CsCl-type CoSi [Pm-3m], +6.75% shear strain between [001] and [110] by HSE → minimum optical phonon frequency ω_min at the Γ point (imaginary modes negative) 202.5 1/cm
AsGa₄In₃P₆ [R3m] by GFN1-xTB (tight binding) → average volume per atom 23.9 Å³ per atom
ordered K₁.₅Na₀.₅N₂F [Cm] by r²SCAN (remark: without LO-TO splitting) → ω_max(Γ) 1938 1/cm
ordered PbSe₀.₅Te₀.₂₅S₀.₂₅ [Cm] by GAM → average volume per atom 34.2 Å³ per atom
Ag₂CuSbTe₄ [Cmmm] by MACE-MPA-0 (machine-learned potential) → arithmetic mean of the Voigt and Reuss shear moduli 17.02 GPa, Hill-averaged Young's modulus 46.00 GPa, max. Γ phonon freq. (computed cell) 120.1 1/cm, ν_VRH 0.351, longitudinal sound velocity vl (polycrystalline) 3.172 km/s, aggregate shear-wave velocity VS 1.520 km/s
Au₂ClCs₄H [P2/m] by HSE → mean nearest-neighbour (NN) distance of cesium for a coordination number of 6 3.565 Å
magnesium germanium nitride [R3m], +0.5% uniaxial strain along [0001] by r2SCAN50 → calculated bandgap energy 4.67 eV; vs observed: MgGeN2 (Pna21): band gap 4.28 eV (film, optical transmittance)
Cl₆Cu₂Ti [R3] by HSE06+D3(BJ) (remark: doubtful) → CBM effective mass 3.20 m₀
ordered ZnSiPSb₀.₅As₀.₅ [C2] by LDA → incompressibility 81 GPa
ordered Ti₂Ge₀.₅Si₀.₅ [I422] by r²SCAN → volumetric mass density 5.125 g cm⁻³, mean nearest-neighbor separation 2.598 Å, cell length a 6.158 Å, length of lattice vector c 4.993 Å, ⟨dNN⟩ (Ti site, 15-fold coordination) 3.001 Å
Au₃NbS₂SeTe [Cm] by HISS → longitudinal sound velocity vl (polycrystalline) 2.874 km/s, aggregate shear-wave velocity VS 1.637 km/s, Debye temperature derived from elastic moduli 179.2 K
Ga4AlBN6 [R3], at 4 GPa by GGA-PBEsol (remark: without LO-TO splitting) → ω_max(Γ) 799 1/cm
Mg₂SnY₃ [P3̄m1] by PET-OMAD-S (machine-learned potential) → minimum optical phonon frequency ω_min at the Γ point (imaginary modes negative) 77.10 1/cm
O₂Sc₂Se [P3̄m1] by r2SCAN+rVV10 → hole effective mass mh* harmonically averaged over directions 0.490 m₀
B₂H₂O₃Sn [P31m] by r2SCAN+rVV10 → formation energy -1.51 eV/atom
GaOSc₃ [Pm3̄m] by r²SCAN → density of electronic states g(E) within roughly 0.2 eV on either side of the Fermi level 0.598 states/eV per atom, arithmetic mean of the Voigt and Reuss shear moduli 72.05 GPa, Hill-averaged Young's modulus 178.2 GPa, elastic tensor component C11 215.5 GPa, elastic tensor component C12 61.23 GPa, elastic tensor component C44 68.85 GPa